{"formula": "orthorhombic CuSiO3", "sg": "Pmma", "case": "-0.8% biaxial strain in the (001) plane", "xc": "rev-vdW-DF2", "remark": "not the ground state", "mean atomic volume [A^3/atom]": 11.5, "experiment": "unstrained CuSiO3 (R-3): volume 15.50 Å³/atom (diffraction)"}